Computed values

Formula	Symmetry	System	Method	Remark	Result	experiment
GaBP₂	Pmc2₁, #26	-	PBEsol+D3(BJ)	doubtful: the gap is so narrow that the bands may be crossed or inverted	calculated bandgap 0.1 eV	-
ThSrBr₆	R3̄, #148	-2% (0001) biaxial strain	B1WC	-	calculated bandgap 5.4 eV	-
La₄TeSe₃At₄	Cm, #8	-	HSE06+D3(BJ)	without LO-TO splitting	maximum zone-center phonon frequency (no LO-TO splitting) 186 cm^-1	-
Cu₂ThSr₂S₅	C2/m, #12	-	GGA-PBEsol	-	speed of sound (shear waves, polycrystal) 2.305 km s⁻¹; ΘD (elastic) 275.0 K	-
CaSrSb₂O₄Cl₂	Amm2, #38	-	HSE	-	formation energy -2.1 eV atom⁻¹	-
AlBP₂	P4̄m2, #115	-	GGA-PBEsol	-	lowest zone-center optical phonon frequency (negative if imaginary) 178.5 cm^-1; mean phonon thermal conductivity κph at a temperature of 300 K 87.92 W m-1 K-1; lattice thermal conductivity perpendicular to the c axis at 300 K 93.93 W m-1 K-1; lattice thermal conductivity parallel to c (300 K) 75.91 W m-1 K-1; Tr(κL)/3 at 300 K with zero isotopic mass variance 89.16 W m-1 K-1	-
SnS₂	R3̄m, #166	+1.6% (0001) biaxial strain	PET-MAD-S 1.6+D3(BJ) (machine-learned potential)	-	atomic volume 23 Å^3/atom	-
ScZr₅C₃	Cm, #8	-	PET-OMat-S (machine-learned potential)	-	Hill-averaged shear modulus GH 48.40 GPa; VRH Young's modulus 127.2 GPa; maximum zone-centre phonon frequency ω_max of the modelled cell 564.5 cm^-1; alloy formation enthalpy from the R3̄m parent compounds Sc₂C and Zr₂C -0.007 meV per atom; Hill-averaged Poisson ratio 0.314; longitudinal sound speed in the polycrystalline material 5.594 km s⁻¹	-
Cd₃BeSe₂Te₂	Pmm2, #25	-	r²SCAN	-	calculated minimum direct band gap 1.146 eV	-
TiO	P6̄m2, #187	-	r²SCAN	-	atomic volume 10 Å^3/atom	TiO (Fm-3m): volume 9.89 Å³/atom (diffraction)
GaCr₂C	R3m, #160	-	GGA-PBEsol	-	elastic stiffness constant C13 131.1 GPa; elastic stiffness constant C33 377.7 GPa; elastic stiffness constant C44 146.7 GPa; Hill-averaged Poisson ratio 0.226; longitudinal sound speed in the polycrystalline material 7.404 km s⁻¹; speed of sound (shear waves, polycrystal) 4.406 km s⁻¹	-
BaSrAu4Ag2Zn4	C2/m	at 1.5 GPa	r²SCAN	-	lowest zone-center optical phonon frequency (negative if imaginary) 41.84 cm^-1	-
Hf3Ge3N8	R-3m	+3% biaxial strain in the (11-20) plane	r²SCAN+D3(BJ)-ATM	without LO-TO splitting	maximum zone-center phonon frequency (no LO-TO splitting) 834 cm^-1	-
AuCa₂SrN	P4/mmm, #123	-	DFT-LDA	-	calculated bandgap 0.0 eV	-
TiSiO₄	Cmmm, #65	-	SevenNet-l3i5 (machine-learned potential)	-	atomic volume 9 Å^3/atom	-
Al4CN2O	I-42m	at 6 GPa	revTPSS	-	calculated minimum direct band gap 2.449 eV	-